DFT results

Lu$_2$NiSn$_6$ (space group Cmmm); r2SCAN+rVV10; mean atomic volume: 23.2 Å3/atom [measured: volume 23.24 Å³/atom (diffraction)]
trigonal La1 O6 Sb1 Sn1 (space group #149), temperature: 300, carriers: electrons, doping: 19; r2SCAN; electron drift mobility along the second-best axis at T = 300 K from AMSET: 40 cm² V⁻¹ s⁻¹; POP share of the total electron scattering rate at 300 K (pure crystal): 97 %; electron mobility at n = 10¹⁹ cm⁻³ and 300 K (AMSET): 53 cm² V⁻¹ s⁻¹; σ (AMSET, n$_e$ = 10¹⁹ cm⁻³, T = 300 K): 85 S/cm; maximum figure of merit zT under electron doping at 300 K using an assumed lattice thermal conductivity: 0.08; electron deformation potential: 6.1 eV
BiHgI$_5$ (space group P4/n); r2SCAN+rVV10; mean atomic volume: 41.6 Å3/atom
Gd$_2$SnO$_2$Br$_4$ (space group P$\bar{3}$m1); r2SCAN; magnetization M: 0.00 Bohr magnetons per atom